Simulation summary

When SbGaSeTe2 (R3m) (at 1 GPa) is calculated with rev-vdW-DF2, the average DOS within approximately ±0.2 eV of the Fermi level is 0.204 states/eV per atom.
We ran PBEsol on TaW2 (P63/mmc) and found that its elastic modulus C33 is 362.8 GPa, its elastic modulus C44 is 65.67 GPa, its Poisson's ratio (Hill) is 0.363, its longitudinal sound velocity vl (polycrystalline) is 4.609 km s⁻¹, its polycrystalline shear wave velocity is 2.139 km s⁻¹ and its Debye temperature (elastic) is 278.6 K.
When AlInTe3 (R3m) is calculated with rev-vdW-DF2, the cell volume per atom is 32 Å^3/atom.
When AmOCl (P4/nmm) (+0.75% uniaxial strain along [110]) is calculated with PBEsol (remark: doubtful), the calculated Eg is 0.0 eV.
We ran PBEsol on tetragonal MnLiAs (P4/nmm, #129) (remark: not the ground state) and found that its formation energy is -0.3 eV per atom.
When monoclinic C10H8N2Te2 (P21/c, #14) is calculated with rVV10 (remark: without LO-TO splitting), the maximum zone-center phonon frequency (no LO-TO splitting) is 3077 cm^-1.
We ran PET-OMat-S (machine-learned potential) on monoclinic ZrTiO4 (C2/m, #12) ([001] axis strained uniaxially by -3%) and found that its strain energy per atom is 6.067 meV per atom and its uniaxial tensile stress (negative in compression) is -4.681 GPa.
We ran PET-OMat-S (machine-learned potential) on cubic IrCo3N (Pm-3m, #221) and found that its formation energy is 0.1 eV per atom.
We ran r2SCAN on tetragonal Cu4Ru3Co (P4mm, #99) (remark: doubtful: two programs disagree under PBEsol) and found that its imaginary part of the refractive index at 589 nm is 5.108 and its imaginary part of the refractive index at 193 nm is 2.021.
We ran PET-OMat-S (machine-learned potential) on tetragonal Mo4NbAl3 (P4/mmm, #123) (-1.5% equibiaxial strain in (100)) and found that its strain energy per atom is 8.967 meV per atom and its mean in-plane stress (negative in compression) is -6.152 GPa.
When cubic TaBiBa2O6 (Fm-3m, #225) (pressure: 5 GPa) is calculated with revTPSS, the calculated Eg is 2.4 eV. When TaBiBa2O6 (R-3) is measured, the band gap is 3.2 eV (film, 40 nm, optical absorption).
We ran r2SCAN on MnTiO3-II ((0001) biaxial strain, ε∥ = -2.4%, ε⊥ = 0) and found that its calculated Eg is 1.4 eV.
We ran PBEsol+U on orthorhombic UCs2O4 (Cmmm, #65) ([100] axis strained uniaxially by +3%) and found that its calculated Eg is 2.8 eV.
When orthorhombic PdPt2Fe (Pmmm, #47) is calculated with MS-B86bl, the formation energy is -0.2 eV per atom.
We ran SCAN+rVV10 on cubic TaSn2LaO6 (Fm-3m, #225) and found that its formation energy is -2.3 eV per atom.
When tetragonal PbMgCs2P2 (P-4m2, #115) (with the lattice vectors of Cs2MgCdP2) is calculated with PBEsol, the average DOS within approximately ±0.2 eV of the Fermi level is 0.227 states/eV per atom.
We ran r²SCAN+D3(BJ) on triclinic C8H12S4 (P-1, #2) (pressure: 1.5 GPa) (remark: doubtful) and found that its conduction-band effective mass is 1.87 m₀.
When rhombohedral Pb2CdCa4 (R-3m, #166) is calculated with HSE06, the cell volume per atom is 33 Å^3/atom.
When K2BaIrO4 (I-4m2) (-1% biaxial strain in the (001) plane) is calculated with r2SCAN, the cell volume per atom is 17 Å^3/atom.
When trigonal BiNa3As6Se12 (P-3, #147) is calculated with r2SCAN, the conduction-band effective mass is 0.30 m₀.
When tetragonal Cu4La4O4SSe3 (P4mm, #99) ([110] axis strained uniaxially by +1.6%) is calculated with r2SCAN, the cell length a is 5.755 angstrom, the cell parameter along the c axis is 8.664 angstrom, the mass density is 6.614 g/cm^3, the average nearest-neighbour interatomic distance is 2.393 angstrom, the minimum distance from La to its nearest neighbors is 2.362 angstrom and the first-shell La bond distance (max.) is 2.393 angstrom.
We ran r²SCAN+rVV10 on hexagonal MoPt2S4Se2 (P-6m2, #187) and found that its formation energy is -0.1 eV per atom.
When Cd2Ge3O8 (C2/m) (-2.4% uniaxial strain along [100]) is calculated with HSE06, the calculated Eg is 3.6 eV.
We ran HSE06 on trigonal ZrCaSeO6 (P312, #149) (+1.6% equibiaxial strain in (11-20)) and found that its relative change in the (11-20) interplanar spacing is -1.166 %.
We ran rev-vdW-DF2 on ZrHfSe2Te2 (P2/m) (+3% uniaxial strain along [100]) and found that its cell volume per atom is 29 Å^3/atom.
We ran r2SCAN on SrAg2GeS3Se (P21) and found that its formation energy is -0.9 eV per atom.
We ran r2SCAN on Hf4CrN4 (I4/m) and found that its formation energy is -1.6 eV per atom.
When orthorhombic Tl3KI4 (Cmmm, #65) is calculated with PBEsol, the bulk modulus B is 16 GPa.
When tetragonal Ga5AsSb4 (I-4, #82) is calculated with r²SCANh, the calculated Eg is 0.9 eV. In the lab, GaAs0.2Sb0.8 (alloy, F-43m) shows a band gap of 0.68 eV (polycrystal, 300 K, optical).
We ran PBEsol on trigonal Ni2PtCo3 (P3m1, #156) and found that its net magnetization is 1.1 Bohr magnetons per atom.
When monoclinic Al4GaInAs4P2 (Cm, #8) is calculated with MACE-MPA-0+D3(BJ) (machine-learned potential), the lowest optical phonon frequency at Γ (imaginary shown as negative) is 57.77 cm^-1.
When hexagonal InLa3N2 (P63/mmc, #194) (with the lattice vectors of Y3InN2) is calculated with r2SCAN, the average nearest-neighbour interatomic distance is 2.553 angstrom and the mean first-shell distance ⟨R⟩ for the La site is 2.471 angstrom.